Calculations on ZrTiMn2Co2 (P-4m2) (2 + 2 superlattice) with BLYP (remark: doubtful: it includes the strain energy of another functional's geometry) yield a formation energy of -0.23 eV/atom.

Calculations on Sc3BiSbTe (P2/m) (1 + 1 superlattice) with HSE06 yield a formation energy of -1.11 eV/atom.

Calculations on WC2 (R-3m) with vdW-DF3-opt1 (remark: doubtful: it includes the strain energy of another functional's geometry) yield a formation energy of 0.98 eV/atom.

Calculations on TaIr5 (C2/m) with OFR2 (remark: doubtful: it includes the strain energy of another functional's geometry) yield a formation energy of -0.36 eV/atom.

With HSE06, we obtain for SnHfZn₂O₆ (R3) (1 + 1 superlattice) a formation energy of -2.22 eV/atom.

With PET-OMat-S (machine-learned potential), we obtain for SnCs₂GeI₆ (Fm3̄m) (1 + 1 superlattice) a formation energy of -1.01 eV/atom.

Calculations on PdNiCo₄Zr₄ (Pmmn) (2 + 2 superlattice) with PET-OMat-S (machine-learned potential) yield a formation energy of -0.37 eV/atom.

Calculations on Ge₄SPoTe₂ (Fmm2) with HSE06 (remark: doubtful: it includes the strain energy of another functional's geometry) yield a formation energy of -0.02 eV/atom.

Calculations on Hf₄Y₂C₃N₃ (P2/c) (2 + 2 superlattice) with r²SCAN yield a formation energy of -1.55 eV/atom.

With PBEsol, we obtain for YZrNi2Al (Imm2) a formation energy of -0.49 eV/atom.

With MS-PBEl, we obtain for Pt₆PdCoGe₄ (Pm) (remark: doubtful: it includes the strain energy of another functional's geometry) a formation energy of -0.36 eV/atom.

Calculations on kotulskite (PdTe) with SCAN yield a formation energy of -0.42 eV/atom. When PdTe (P63/mmc) is measured, the formation enthalpy is -9 kcal/mol (298 K).

Calculations on ordered YSi₁.₅Ge₁.₅ (Amm2) (1 + 1 superlattice) with PET-OMAD-S (machine-learned potential) yield a formation energy of -0.48 eV/atom.

With LDA, we obtain for ZnNi₄Ta (F4̄3m) a formation energy of -0.27 eV/atom.

Calculations on Co₈RhIr (P2/m) (1 + 1 superlattice) with PBEsol yield a formation energy of 0.06 eV/atom.

Calculations on Sc₂SbS (R3̄m) with RPA@r2SCAN yield a formation energy of -1.53 eV/atom.

Calculations on Sn₂Cd₂Ir (Aea2) (1 + 1 superlattice) with WC (remark: doubtful: it includes the strain energy of another functional's geometry) yield a formation energy of -0.01 eV/atom.

Calculations on YNi2SiGe (Pma2) (2 + 2 superlattice) with MACE-MPA-0 (machine-learned potential) yield a formation energy of -0.78 eV/atom.

Calculations on USbSe (P4/nmm) with BEEF-vdW (remark: doubtful: it includes the strain energy of another functional's geometry) yield a formation energy of -0.86 eV/atom.

Calculations on MoPt2-type Pt₂V with RPA@r2SCAN yield a formation energy of -0.61 eV/atom. In experiments on Pt2V (Immm), the formation enthalpy is -111.6 kJ/mol (direct synthesis calorimetry at 1473 K).

With HSE06, we obtain for Nb6GeSb (P-4m2) (2 + 2 superlattice) a formation energy of -0.41 eV/atom.

With rMS-RPBEl, we obtain for Ti2CO (P4/mmm) a formation energy of -1.64 eV/atom.

Calculations on PbSnZr₆ (P6̄m2) (1 + 1 superlattice) with PBEsol yield a formation energy of -0.32 eV/atom.

Calculations on BiSr₂Br (R3̄m) with PET-OMat-S (machine-learned potential) yield a formation energy of -1.39 eV/atom.

With PBEsol, we obtain for VCoSi2 (P4/nmm) a formation energy of -0.52 eV/atom.

Calculations on ScNbCN (P-6m2) (2 + 2 superlattice) with PET-OMat-S (machine-learned potential) yield a formation energy of -1.08 eV/atom.

Calculations on RhIrSi₂ (Pmn2₁) (2 + 2 superlattice) with PBEsol yield a formation energy of -0.81 eV/atom.

With PBEsol, we obtain for Ag₂Mg₃Ba (P6/mmm) a formation energy of -0.20 eV/atom.

With rSCAN, we obtain for Pd₂HfCd (Fm3̄m) (remark: doubtful: it includes the strain energy of another functional's geometry) a formation energy of -0.63 eV/atom.

With r²SCAN, we obtain for NiCo₂ (Pnma) (remark: doubtful: it includes the strain energy of another functional's geometry) a formation energy of -0.01 eV/atom.

Calculations on KRbFe₄Se₄ (P4/mmm) (1 + 1 superlattice) with PET-OMat-S (machine-learned potential) yield a formation energy of -0.46 eV/atom.

Calculations on Co₆TiTa (I4mm) (1 + 1 superlattice) with PBEsol yield a formation energy of -0.23 eV/atom.